Cd4Pd2GaAl [P-6m2], (0001) plane strained biaxially by -2.4%
functional: hybrid DFT (HSE06)
density of electronic states g(E) within roughly 0.2 eV on either side of the Fermi level: 0.168 states/eV per atom

CsKZn2As2 [P-3m1]
functional: B1WC
calculated direct band gap: 1.286 eV

RhBiSe [P213], at 1.5 GPa
functional: B3PW91
calculated VBM–CBM gap: 1.38 eV

NaLu2NbO6 [R3], 25% unlike-species pairs, R3 ordering
functional: hybrid DFT (HSE06)
atomic volume: 13.0 Å^3/atom

LaYSbBi [R3m], +2% uniaxial strain along [11-20], other dimensions held
functional: HISS+SOC
density of electronic states g(E) within roughly 0.2 eV on either side of the Fermi level: 0.103 states/eV per atom

CS2 [Pnma]
functional: r²SCAN+D3(BJ)
atomic volume: 25.8 Å^3/atom

CsZnAlP2 [C2/m]
functional: DFT (PBEsol)
CBM effective mass: 0.36 m_0

Pt2Zr2O [P4/mmm]
functional: SevenNet-0 (machine-learned potential)
elastic stiffness constant C44: 68.54 GPa
VRH Poisson's ratio: 0.333
vL (polycrystal): 5.803 km s⁻¹
isotropic aggregate VS: 2.901 km s⁻¹
Debye temperature from elastic constants: 390.0 K

Mg3TeSe2 [Immm]
functional: SevenNet-l3i5 (machine-learned potential)
atomic volume: 22.8 Å^3/atom

C15 YNi2
functional: DFT (r2SCAN)
density of electronic states g(E) within roughly 0.2 eV on either side of the Fermi level: 0.470 states/eV per atom

Hf5TaAg2 [P-4m2], -1.2% uniaxial strain parallel to [001]
functional: hybrid DFT (HSE06)
calculated VBM–CBM gap: 0.00 eV

Sc4SbS3 [Pmm2]
functional: r²SCAN+D3(BJ)-ATM
atomic volume: 19.8 Å^3/atom

Ti4IrNi3 [R-3m], (0001) plane strained biaxially by -0.8%
functional: DFT (PBEsol)
atomic volume: 13.4 Å^3/atom

MgC2 [P4_2/mnm], (100) plane strained biaxially by +1.5%
functional: hybrid DFT (HSE06)
remark: doubtful
harmonic average of the effective mass of holes over crystal directions: 1.335 m_0

RbMgCrCl6 [P312]
functional: DFT (r2SCAN)
calculated VBM–CBM gap: 2.66 eV

La2RhGa4Ge2 [I4/mmm]
functional: hybrid DFT (HSE06)
remark: doubtful: it includes the strain energy of another functional's geometry
E_form: -0.79 eV/atom

CuCN [R3m]
functional: rev-vdW-DF2
harmonic average of the effective mass of holes over crystal directions: 2.428 m_0
elastic stiffness constant C11: 12.20 GPa
elastic stiffness constant C12: 4.19 GPa
elastic stiffness constant C13: 8.86 GPa
elastic stiffness constant C33: 573.3 GPa

Mo4VN4 [I4/m]
functional: DFT (PBEsol)
density of electronic states g(E) within roughly 0.2 eV on either side of the Fermi level: 0.450 states/eV per atom

VTiSi4 [F222], (001) plane strained biaxially by +3%
functional: DFT (r2SCAN)
unit cell dimension a: 4.802 Å
lattice parameter b: 8.327 Å
c-axis lattice parameter: 8.333 Å
ρ_calc: 4.209 g/cm³
mean distance to the closest neighbouring atom: 2.491 Å
d_min(V–first shell): 2.518 Å

B1 YAs
functional: DFT (r2SCAN)
density of electronic states g(E) within roughly 0.2 eV on either side of the Fermi level: 0.077 states/eV per atom

Fe2AgIn3 [P4/mmm]
functional: DFT (PBEsol)
min. optical phonon freq. at Γ (imag. as negative): 55.28 1/cm

Ga2Al2B3Sb7 [R3m]
functional: MACE-MPA-0 (machine-learned potential)
atomic volume: 24.5 Å^3/atom

Ni2In [Fd-3m]
functional: DFT (LDA)
remark: doubtful: it includes the strain energy of another functional's geometry
E_form: -0.01 eV/atom

L12 FePt3, at a pressure of 2.5 GPa
functional: DFT (r2SCAN)
remark: not the ground state
density of electronic states g(E) within roughly 0.2 eV on either side of the Fermi level: 0.752 states/eV per atom
mean Fermi velocity ⟨vF⟩: 4.218 10⁵ m/s
spin polarisation of the electronic states near the Fermi level: -26.33 %
largest atomic spin magnetic moment: 3.500 μB
lab value: FePt3 (Pm-3m): ordered moment 3.3 μB (for Fe, in the phase with alternating ferromagnetic (110) sheets, on a bulk sample)